Computed values

We ran DFT-PBEsol on ordered Mg0.8Hg0.2S0.2Te0.8 (R3m) (cell parameters taken from Cd4HgSTe4) (remark: without LO-TO splitting) and found that its highest phonon wavenumber at q = 0 (without LO–TO splitting) is 342 cm⁻¹.
We ran TASK on Ga4AsSb3 (R3m) (remark: doubtful: so small a gap may close between the k-points) and found that its theoretical electronic band gap is 0.04 eV. In experiments on GaAs0.25Sb0.75 (alloy, F-43m), the band gap is 0.68 eV (polycrystal, 300 K, optical).
When SnPb2CaTe4 (P4/mmm) is calculated with DFT-PBEsol, the harmonic average of the effective mass of holes over crystal directions is 0.118 mₑ, the VRH shear modulus G is 25.98 GPa, the Young's modulus E in the Hill approximation is 65.14 GPa, the elastic stiffness constant C11 is 80.26 GPa and the elastic stiffness constant C12 is 47.56 GPa.
We ran DFT-PBEsol on Sn5Ge2Si3 (R3m) (at 3 GPa) (remark: without LO-TO splitting) and found that its highest phonon wavenumber at q = 0 (without LO–TO splitting) is 385 cm⁻¹.
When GaZnNiRu (F-43m) is calculated with DFT-r2SCAN, the theoretical electronic band gap is 0.00 eV.
When ordered InAl0.5Ga0.5Te3 (P1) is calculated with DFT-PBEsol, the calculated density is 5.508 g/cm³, the avg. NN distance rNN is 2.642 angstrom, the lattice parameter a is 7.378 angstrom, the length of lattice vector b is 7.378 angstrom, the lattice constant c is 7.426 angstrom and the average distance from the Te site to the atoms in its nearest-neighbour shell is 2.730 angstrom.
We ran DFT-r2SCAN on Mg2Hg2SeTe3 (P3m1) and found that its min. optical phonon freq. at Γ (imag. as negative) is 19.47 cm⁻¹.
When CrYF6 (R-3) (-1.5% (0001) biaxial strain) is calculated with WC, the net magnetization is 0.38 μ_B/atom.
When HfIr3 (Pm-3m) (at 2 GPa) is calculated with DFT-HSE06, the average volume per atom is 15.1 A^3/atom. As measured, HfIr3 (Pm-3m) at ambient pressure has a volume of 15.23 Å³/atom (diffraction).
We ran PBEsol+DMFT on AlNb (P2_13) and found that its largest local d moment surviving at long times in the paramagnet is 0.116 μB, its max. d-shell μ_inst is 1.766 μB and its quasiparticle mass enhancement is 1.102.
We ran DFT-PBEsol on InPtTiLi (F-43m) and found that its static dielectric constant is 30.2.
When ordered Rb0.5K0.5Cl (Fm-3m) is calculated with DFT-PBEsol, the theoretical electronic band gap is 4.92 eV.